With r²SCAN, we obtain for Pd at the Mo position in AlB2-type molybdenum diboride (4.17% Pd) a lattice parameter a of 3.034 Å, a cell parameter along the c axis of 3.308 Å, an average of the 12 shortest interatomic distances from the doping site of 2.434 Å and a relative change in volume per atom of 0.623 %. Calculations on Ag₂AlTe₄Zn (I4̄) with r²SCAN yield a lattice parameter a of 6.316 Å and a cell parameter along the c axis of 12.14 Å. Calculations on Ge at the Si position in tetragonal cadmium silicon phosphide (I$\bar{4}$2d) (1 in 8) with r²SCAN yield a lattice parameter a of 5.706 Å, a cell parameter along the c axis of 10.51 Å, an average of the 4 shortest interatomic distances from the doping site of 2.328 Å and a relative change in volume per atom of 0.699 %. With GGA-PBEsol, we obtain for Zn substituting for Pd in Pd3Cu4 (R-3) (8.33% Zn) a lattice parameter a of 11.00 Å, a cell parameter along the c axis of 5.097 Å, an average of the 14 shortest interatomic distances from the doping site of 2.704 Å and a relative change in volume per atom of -0.446 %. Calculations on tetragonal Si$_5$CGe$_4$ (I$\bar{4}$) with r²SCAN yield a lattice parameter a of 8.347 Å and a cell parameter along the c axis of 5.304 Å. Calculations on monoclinic BiSAt (P2$_1$/m) with r²SCAN+D3(BJ) yield a lattice parameter a of 7.095 Å, a b of 4.201 Å and a cell parameter along the c axis of 7.380 Å. With r²SCAN, we obtain for Te at the S position (3-fold site) in monoclinic NaH$_2$S$_2$O$_4$ (C2) (1 in 8) a lattice parameter a of 14.77 Å, a cell parameter along the c axis of 5.541 Å, an average of the 3 shortest interatomic distances from the doping site of 1.809 Å and a relative change in volume per atom of 4.897 %. Calculations on Li at the Nb position in A15 niobium-germanium (1 in 24) with r²SCAN yield a lattice parameter a of 5.139 Å, an average of the 14 shortest interatomic distances from the doping site of 3.011 Å and a relative change in volume per atom of -0.475 %. With r²SCAN, we obtain for Y4Ag3Ga (R-3m) a lattice parameter a of 5.104 Å and a cell parameter along the c axis of 25.14 Å. Experiment gives RbSbS2 (P-1) a = 6.473, b = 6.473 Å (experimental cell quoted from the ICSD, on the paper's own axes). With HSE, we obtain for triclinic RbSbS$_2$ (P$\bar{1}$) a lattice parameter a of 6.661 Å, a b of 6.669 Å and a cell parameter along the c axis of 12.08 Å. With r²SCAN, we obtain for Cd at the Sc position (site 3 of 3) in monoclinic Sc$_3$In$_2$GaN$_6$ (Pm) (1 in 12) a lattice parameter a of 4.579 Å, a b of 4.570 Å, a cell parameter along the c axis of 7.100 Å, an average of the 6 shortest interatomic distances from the doping site of 2.371 Å and a relative change in volume per atom of 1.357 %. With r²SCAN, we obtain for Cs3Li3As2 (R-3m) a lattice parameter a of 6.537 Å and a cell parameter along the c axis of 22.15 Å. With r²SCAN, we obtain for Mn substituting for Si in HfPtSi (Pnma) (1 in 8) a lattice parameter a of 6.573 Å, a b of 3.901 Å, a cell parameter along the c axis of 7.558 Å, an average of the 9 shortest interatomic distances from the doping site of 2.682 Å and a relative change in volume per atom of 0.935 %. Calculations on Hf at the Ca position (next to 12 Al, 3 Ba and 1 Ca) in trigonal ordered Ba$_{0.25}$Ca$_{0.75}$Al$_2$ (P3m1) (1 in 9) with GGA-PBEsol yield a lattice parameter a of 5.683 Å, a cell parameter along the c axis of 9.222 Å, an average of the 16 shortest interatomic distances from the doping site of 3.316 Å and a relative change in volume per atom of -1.965 %. With r²SCAN, we obtain for tetragonal Ga$_7$NAs$_6$ (I$\bar{4}$m2) a lattice parameter a of 3.904 Å and a cell parameter along the c axis of 38.23 Å. With r²SCAN, we obtain for monoclinic CsBeBr$_3$ (C2/m) a lattice parameter a of 11.89 Å, a b of 9.556 Å and a cell parameter along the c axis of 5.936 Å. With r²SCAN, we obtain for Pd at the Pt position in cubic PtZn$_7$ (Fm$\bar{3}$m) (12.5% Pd) a lattice parameter a of 7.647 Å, an average of the 12 shortest interatomic distances from the doping site of 2.704 Å and a relative change in volume per atom of 0.013 %. With r²SCAN, we obtain for Ru at the Co position in orthorhombic CoNiSi$_4$ (Pmmn) (1 in 4) a lattice parameter a of 3.790 Å, a b of 5.402 Å, a cell parameter along the c axis of 7.597 Å, an average of the 8 shortest interatomic distances from the doping site of 2.400 Å and a relative change in volume per atom of 2.598 %. Calculations on Pb at the Zn position in tetragonal ZnV$_2$O$_4$ (I4$_1$/amd) (1 in 4) with r²SCAN (remark: not the ground state) yield a lattice parameter a of 6.010 Å, a cell parameter along the c axis of 8.553 Å, an average of the 4 shortest interatomic distances from the doping site of 2.259 Å and a relative change in volume per atom of 5.142 %. With r²SCAN, we obtain for Pb5SnS5Se (Pm) a lattice parameter a of 7.358 Å, a b of 4.230 Å and a cell parameter along the c axis of 10.39 Å. Calculations on monoclinic SrRuPb$_2$O$_6$ (P2$_1$/c) with GGA-PBEsol yield a lattice parameter a of 5.609 Å, a b of 6.188 Å, a cell parameter along the c axis of 9.937 Å, a crystal density of 8.078 g/cm^3, a mean nearest-neighbor separation of 2.067 Å and a ∠(a, c) of the conventional cell of 123.6 degrees. With r²SCAN, we obtain for Ir4Rh5 (I4/mmm) a lattice parameter a of 8.104 Å and a cell parameter along the c axis of 3.819 Å. Calculations on Sb at the Sn position (next to 2 S and 4 Se) in monoclinic HfSnSSe$_3$ (P2/m) (1 in 4) with r²SCAN+D3(BJ) yield a lattice parameter a of 6.601 Å, a b of 3.728 Å, a cell parameter along the c axis of 12.33 Å, an average of the 6 shortest interatomic distances from the doping site of 2.685 Å and a relative change in volume per atom of 0.102 %. Calculations on Pt at the Ni position in CuAl2-type Ta$_2$Ni (1 in 8) with r²SCAN yield a lattice parameter a of 6.228 Å, a cell parameter along the c axis of 4.877 Å, an average of the 10 shortest interatomic distances from the doping site of 2.657 Å and a relative change in volume per atom of 1.755 %. As measured, Mg2Cu3Ge (P63/mmc) has a = 5.058, c = 8.051 Å (Cu3Mg2Si type, hexagonal, single crystal). Calculations on hexagonal Mg$_2$Cu$_3$Ge (P6$_3$/mmc) with r²SCAN yield a lattice parameter a of 5.018 Å and a cell parameter along the c axis of 7.970 Å. With GGA-PBEsol, we obtain for Li substituting for Co in NaGdCoWO6 (P21) (1 in 4) a lattice parameter a of 5.342 Å, a b of 5.476 Å, a cell parameter along the c axis of 7.742 Å, an average of the 6 shortest interatomic distances from the doping site of 2.103 Å and a relative change in volume per atom of 0.128 %. Calculations on rhombohedral Na$_2$SrPbCl$_6$ (R3) with r²SCAN yield a lattice parameter a of 7.203 Å and a cell parameter along the c axis of 19.08 Å. With r²SCAN, we obtain for Hf at the Lu position in cubic Lu$_4$NiGa$_{12}$ (Im$\bar{3}$m) (1 in 8) a lattice parameter a of 8.367 Å, an average of the 12 shortest interatomic distances from the doping site of 2.941 Å and a relative change in volume per atom of -0.831 %. With r²SCAN, we obtain for monoclinic B$_3$NPAs (Cm) a lattice parameter a of 5.848 Å, a b of 2.945 Å and a cell parameter along the c axis of 7.670 Å. Calculations on rhombohedral Te$_2$Se (R3m) with r²SCAN+D3(BJ) yield a lattice parameter a of 4.063 Å and a cell parameter along the c axis of 19.57 Å. With GGA-PBEsol, we obtain for Zn2Hg2SeTe3 (Cm) a lattice parameter a of 7.566 Å, a b of 4.376 Å, a cell parameter along the c axis of 14.43 Å, a crystal density of 6.908 g/cm^3, a mean nearest-neighbor separation of 2.644 Å and an average distance from Se to its 4 nearest neighbors of 2.668 Å. Calculations on tetragonal ordered GaP$_{0.8}$Sb$_{0.2}$ (I$\bar{4}$) with r²SCAN yield a lattice parameter a of 8.820 Å and a cell parameter along the c axis of 5.584 Å.